First-principles data

With revPBE+D3(BJ), we obtain for zinc-blende SiC (uniaxially strained by +2% along [110]) an average volume per atom of 10 Å³ per atom. As measured, unstrained SiC (F-43m) has a volume of 10.35 Å³/atom (diffraction).
Calculations on LiGa2 in Fm-3m with PET-MAD-S 1.6 (machine-learned potential) yield a Hill-averaged shear modulus GH of 9.64 GPa, a VRH Young's modulus of 26.78 GPa, a single-crystal elastic constant C11 of 49.56 GPa, a single-crystal elastic constant C12 of 35.40 GPa, a single-crystal elastic constant C44 of 11.85 GPa and a Poisson's ratio νH in the Hill approximation of 0.389.